First-principles data

With DFT (r2SCAN), we obtain for Mo₂Si₃C₅ (R3m, rhombohedral) ((0001) biaxial strain, ε = +2%) an average volume per atom of 11.6 Å³ per atom.
With r²SCAN+SOC, we obtain for Ag₂CuSiS₄ (I-4, tetragonal) an average volume per atom of 20.1 Å³ per atom.
With DFT (PBEsol), we obtain for YCr2GeSi (I4mm) (remark: not the ground state) an average volume per atom of 15.7 Å³ per atom.
With HISS, we obtain for ordered PbGe₀.₅Sn₀.₅ (R-3m, rhombohedral) an average volume per atom of 34.2 Å³ per atom.
Calculations on Ni₂PdCu₃P₆ (R-3, rhombohedral) with hybrid DFT (HSE06) yield an average volume per atom of 14.0 Å³ per atom.
With DFT (r2SCAN), we obtain for Ag₂CdZrS₄ (I-42m, tetragonal) ((100) biaxial strain, ε = -1%) an average volume per atom of 24.5 Å³ per atom.
With DFT (PBEsol), we obtain for In₂SbAlP₃As (Pm, monoclinic) an average volume per atom of 24.8 Å³ per atom.
Calculations on Ti₂NbMoN₂ (P4mm, tetragonal) with SevenNet-l3i5 (machine-learned potential) (remark: doubtful: it relaxed to a cell whose proportions differ from the given one's by over 8%) yield an average volume per atom of 12.3 Å³ per atom.
With PET-OMat-S (machine-learned potential), we obtain for Cd₄Zn₂Se₅Te (P3m1, trigonal) (at 0.5 GPa) an average volume per atom of 28.5 Å³ per atom.
With DFT-LDA, we obtain for KNa4CuO2Se (P4/mmm) (+1.5% uniaxial strain along [001]) an average volume per atom of 19.7 Å³ per atom.
With PET-OMat-S (machine-learned potential), we obtain for Y3IrPd2Al3 (P-62m) an average volume per atom of 19.9 Å³ per atom.
Calculations on Cu₂ZnSnSe₃Te (Cm, monoclinic) ((001) biaxial strain, ε = -1.2%) with hybrid DFT (HSE06) yield an average volume per atom of 24.5 Å³ per atom.
Calculations on ordered Ba₀.₇₅Ca₀.₂₅Te (Cmmm, orthorhombic) ((001) biaxial strain, ε = +2%) with DFT (r2SCAN) yield an average volume per atom of 42.2 Å³ per atom.
Calculations on MgZrRhAl (F-43m, cubic) with vdW-DF-cx yield an average volume per atom of 16.5 Å³ per atom.
With DFT (r2SCAN), we obtain for CoSi2 (Cmce) an average volume per atom of 12.2 Å³ per atom. Experiment gives CoSi2 (Fm-3m) a volume of 12.87 Å³/atom (diffraction).
Calculations on Al₂NP (P3m1, trigonal) (at 5 GPa) with DFT-LDA yield an average volume per atom of 14.1 Å³ per atom.